Calculated properties

formula, symmetry, system, method, remark, result, experiment
LiLa2FeO6, "R-3, No. 148", -1% biaxial strain in the (11-20) plane, DFT-HSE06, not the ground state, magnetic moment per atom 0.30 μB/atom, -
C7H8O2Te, "P-1, No. 2", -, rVV10, -, incompressibility 13 GPa, -
TaTiPtSe6, "Cm, No. 8", at 0.5 GPa, DFT-HSE06, -, electronic density of states near the Fermi level (within about 0.2 eV) 0.281 states/eV per atom, -
Ba2CaTaS6, "C2/m, No. 12", -, SevenNet-0 (machine-learned potential), without LO-TO splitting, highest-frequency Γ mode without LO–TO splitting 399 cm-1, -
Ti5CuNi2, I4/mmm, -, DFT-r2SCAN, -, a 6.091 angstrom; unit-cell edge length c 6.155 angstrom; ρ 6.114 g/cm3; ⟨dNN⟩ 2.647 angstrom, -
K2Zn2STeSe, "Cm, No. 8", -, PBEsol0, -, calculated Eg 3.23 eV, -
MgZn2InGaO6, "Pm, No. 6", "+1.5% biaxial strain in the (001) plane, other dimensions held", DFT-PBEsol, -, conduction-band effective mass 0.18 m₀, -
Mg2SnSe4, "Fd-3m, No. 227", +1.6% biaxial strain in the (001) plane, MS0, -, E_strained − E_unstrained 2.731 meV/atom; mean in-plane stress (negative in compression) 1.110 GPa, -
C10H6Ga2F4N4, "C2/m, No. 12", +3% uniaxial strain along [001], r2SCAN+D3(BJ), -, first-shell F bond distance (max.) 1.761 angstrom, -
CoIr, "P3m1, No. 156", -, PBEsol+SOC, -, electronic density of states near the Fermi level (within about 0.2 eV) 1.088 states/eV per atom; max. atomic spin moment ms 1.588 Bohr magnetons; highest atom-resolved orbital moment mL in absolute value 0.087 Bohr magnetons, -
Pd8Li, I4/mmm, -, DFT-HSE06, -, V/N 14.6 Å³ per atom, -
AgCa2GaTe4, "I-42m, No. 121", -, SevenNet-0 (machine-learned potential), -, lowest zone-centre optic mode frequency (negative when imaginary) 30.21 cm-1, -
Ti3SnO8, "P2, No. 3", "+1.5% uniaxial strain along [100], other dimensions held", DFT-r2SCAN, -, orientationally averaged effective hole mass (harmonic average) 2.346 m₀; E_strained − E_unstrained 2.268 meV/atom; stress along the uniaxial loading direction (positive for tension) 4.887 GPa, -
BiAs3Se6, "P2_1/m, No. 11", -1.5% biaxial strain in the (001) plane, DFT-HSE06, -, a 11.56 angstrom; b lattice parameter 3.773 angstrom; unit-cell edge length c 12.82 angstrom; ρ 5.586 g/cm3; ⟨dNN⟩ 2.507 angstrom; shortest Bi–neighbor distance in the first coordination shell 2.742 angstrom, -
Ni5Al, "Pmmn, No. 59", -, MACE-MPA-0 (machine-learned potential), -, incompressibility 180 GPa, -
Cu4HgSn, "C2/m, No. 12", -, PET-MAD-S 1.6 (machine-learned potential), -, modulus of rigidity (Hill average) 28.56 GPa; Young's modulus (Voigt–Reuss–Hill average) 78.71 GPa; Poisson's ratio (Voigt–Reuss–Hill average) 0.378; longitudinal sound speed in the polycrystalline material 3.691 km s⁻¹; isotropic aggregate VS 1.635 km s⁻¹; θD from the mean sound velocity 223.5 K, -
BaCu2O2, "I4_1/amd, No. 141", -1% uniaxial strain along [100], rigid-ion Morse (force field), -, V/N 15.9 Å³ per atom, unstrained BaCu2O2 (I41/amd): volume = 16.48 Å³/atom (diffraction)
RuPd5, "C2/m, No. 12", +0.8% uniaxial strain along [100], SOGGA, -, calculated Eg 0.00 eV, -
MgB2GeO6, "R-3, No. 148", +3% shear strain between [1-100] and [0001], GW (G₀W₀@r2SCAN), -, calculated Eg^dir 7.839 eV, -
RuCrP2, "Pmc2_1, No. 26", -, DFT-PBEsol, -, a 2.992 angstrom; b lattice parameter 6.075 angstrom; unit-cell edge length c 5.444 angstrom; ρ 7.215 g/cm3; ⟨dNN⟩ 2.296 angstrom, -
Tl2GeTe, I-42d, -, r2SCAN+D3(BJ), -, formation energy 0.06 eV per atom, -
Ti3AlN, "Pm-3m, No. 221", "+3% biaxial strain in the (111) plane, other dimensions held", PET-OMAD-S (machine-learned potential), -, E_strained − E_unstrained 24.25 meV/atom; mean in-plane stress (negative in compression) 8.993 GPa, -
HfZrV2S4Se4, C2/m, -, rev-vdW-DF2, -, formation energy -1.09 eV per atom, -
Na2IrF6 (sodium hexafluoroiridate(IV)), "P-31m, No. 162", -0.5% biaxial strain in the (0001) plane, DFT-PBEsol, -, magnetic moment per atom 0.11 μB/atom, -
PtO, Fm-3m, -, DFT-PBEsol, -, V/N 11.8 Å³ per atom, PtO (P42/mmc): volume = 12.34 Å³/atom (diffraction)
KGaTe2, Cccm, -, DFT (LDA), -, calculated Eg^dir 1.073 eV, -
TaNbCN, R-3m, -, PET-OMat-S (machine-learned potential), -, lowest zone-centre optic mode frequency (negative when imaginary) 71.37 cm-1, -
UPtPb, "P-62m, No. 189", -, optB86b-vdW, -, magnetic moment per atom 0.90 μB/atom, -
Mg2ScHg, "I4/mmm, No. 139", -, DFT (LDA), -, calculated Eg 0.00 eV, -
Cl, C2/m, -, HSE06+D3, doubtful: two programs disagree under rev-vdW-DF2, a 7.226 angstrom, -
FeCu, "P4/mmm, No. 123", -, HSE03, -, magnetic moment per atom 1.51 μB/atom, "FeCu (alloy, Fm-3m): saturation moment per atom = 1.162 μB (0 K, saturation magnetization)"
CsNbO3 (caesium niobate), "R3m, No. 160", -, DFT-HSE06, -, calculated Eg^dir 5.255 eV, -